DFT results

formula, space group, system, method, remark, result, lab value
ordered Hf0.5Ti0.5Al, P4/mmm, +3% shear deformation between [001] and [110], PBEsol, -, D(E) averaged from about 0.2 eV below to about 0.2 eV above E_F 0.823 states/eV per atom; mean Fermi speed 4.056 10⁵ m/s; energy relative to the unstrained structure 5.374 meV/atom; shearing stress 3.361 GPa, -
Cu2 Nb1 Ru1, P4/mmm, -, PBEsol, -, lowest zone-center optical phonon frequency (negative if imaginary) 157.0 cm-1; basal-plane resistivity due to electron-phonon scattering at 300 K 18.89 μΩ-cm; c-axis electron-phonon resistivity at 300 K 41.09 μΩ-cm; electron-phonon coupling constant λ 0.470; electronic MFP λ_e (T = 300 K) 4.436 nm, -
Al2 Ga1 N4 Y1, Pmm2, +1.2% axial strain in the [010] direction, r2SCAN+D3(BJ)-ATM, without LO-TO splitting, top zone-centre optical mode 729 cm-1, -
ReB2-type RuB2, P63/mmc, "+2% uniaxial strain along [0001], other dimensions held", PBEsol, -, computed electronic band gap 0.00 eV, "unstrained RuB2 (orthorhombic layered, puckered boron honeycomb, Pmmn): band gap = 0 eV (metallic, no gap)"
ordered Ba0.25Sr0.75S, P4/mmm, -, PBEsol, doubtful, average electron effective mass 0.42 m₀, -
γ-TiCu, P4/nmm, +4.5% shear strain between [100] and [001], PET-OMAD-S (machine-learned potential), -, lowest zone-center optical phonon frequency (negative if imaginary) 165.6 cm-1, -
Ba2 Cd2 O2 Se1 Te1, P3m1, same cell size and shape as Ba2Zn2O2SeTe, r2SCAN+D3(BJ), -, lowest zone-center optical phonon frequency (negative if imaginary) 46.46 cm-1; ⟨ε_∞⟩ 5.361; direction-averaged n(0) 2.315, -
IrAg2CuAl4, P3m1, -, PET-MAD-S 1.6 (machine-learned potential), -, ΔE_f -0.30 eV/atom, -
Al2 As1 B1 P2, P3m1, ε_biax = +1% in the (0001) plane, LDA, -, computed lowest direct bandgap 1.183 eV, -
BaMgPd2Zn2, P-3m1, +1% biaxial strain in the (11-20) plane, PET-OMat-S (machine-learned potential), -, lowest zone-center optical phonon frequency (negative if imaginary) 57.10 cm-1, -
Al6 As5 Sb1, P-4m2, at p = 1 GPa, PBEsol, without LO-TO splitting, top zone-centre optical mode 381 cm-1, -
Nb1 P1, I41md, -, r2SCAN, -, bulk elastic modulus 196 GPa, bulk modulus = 207 GPa (synchrotron XRD in a diamond anvil cell)
Al1 As1 In1 P1, Cc, -, WC, -, atomic volume 24.0 Å³/atom, -
Al1 B2 N3, Imm2, at p = 10 GPa, DD-r2SCANH, -, computed lowest direct bandgap 5.558 eV, -
Pt1 Ta1, Cmcm, ε_biax = +3% in the (010) plane, r2SCAN, -, D(E) averaged from about 0.2 eV below to about 0.2 eV above E_F 0.689 states/eV per atom; mean Fermi speed 3.543 10⁵ m/s; energy relative to the unstrained structure 33.91 meV/atom; average in-plane stress (tensile positive) 10.53 GPa, -
Co2 Pt1 Ti1, P4/mmm, -, SevenNet-l3i5 (machine-learned potential), -, ΔE_f -0.51 eV/atom, -
Ca3 Zn1, Pm-3m, -, r2SCAN, doubtful, mean Fermi speed 2.984 10⁵ m/s, -
C40 CrSi2, -, ε_biax = -3% in the (0001) plane, PET-MAD-S 1.6 (machine-learned potential), -, lowest zone-center optical phonon frequency (negative if imaginary) 217.2 cm-1, -
diamond-structure Pb, Fd-3m, -, r2SCAN, -, lattice parameter a 6.951 Å; density ρ 8.194 g cm⁻³; average nearest-neighbour interatomic distance 3.010 Å; mean separation ⟨d⟩ between lead and its 4 closest neighbors 3.010 Å, "Pb (cubic close-packed, Fm-3m): density = 11.3 g/cm³"
Cu1 Hf1 Ni2, I4/mmm, -, MACE-MPA-0 (machine-learned potential), -, ΔE_f -0.37 eV/atom, -
Ga3 O7 V1, R3m, -, PET-OMat-S (machine-learned potential), without LO-TO splitting, top zone-centre optical mode 961 cm-1, -
Ag2GeS3, Cc, -1% biaxial strain in the (010) plane, HSE06, -, longest Ge–neighbour distance in the first coordination sphere 2.322 Å; ε_⊥ (normal to the (010) plane) 0.836 %, -
La4 O8 Pt3, I4/mmm, -, MACE-MPA-0 (machine-learned potential), -, bulk elastic modulus 123 GPa, -
Ca1 Co1 Ru1 Si2, I-4m2, -, PBEsol, without LO-TO splitting, top zone-centre optical mode 437 cm-1, -